Simulation summary

- CdRh2O4 [Fd-3m]: r²SCAN+U volume 12.2 Å³/atom
- RbCO<sub>2</sub>F [P2<sub>1</sub>/m, no. 11]: DFT-r2SCAN volume 18.2 Å³/atom
- Ga<sub>36</sub>SbN<sub>35</sub> [P3m1, no. 156]: r²SCANh volume 11.6 Å³/atom
- Ca<sub>3</sub>Au [Pnma, no. 62]: DFT-r2SCAN volume 32.9 Å³/atom [experimental value: volume = 33.03 Å³/atom (diffraction)]
- PdCu<sub>2</sub> [P-3m1, no. 164]: DFT-r2SCAN volume 12.8 Å³/atom
- Cu2SiSeS2 [Imm2]: r²SCAN+rVV10 volume 18.3 Å³/atom
- CaCdBi<sub>2</sub> [P4/nmm, no. 129]: r²SCAN+rVV10 volume 28.8 Å³/atom
- Tm<sub>2</sub>CuGe<sub>2</sub>O<sub>8</sub> [Cm, no. 8]: DFT-HSE06 volume 11.8 Å³/atom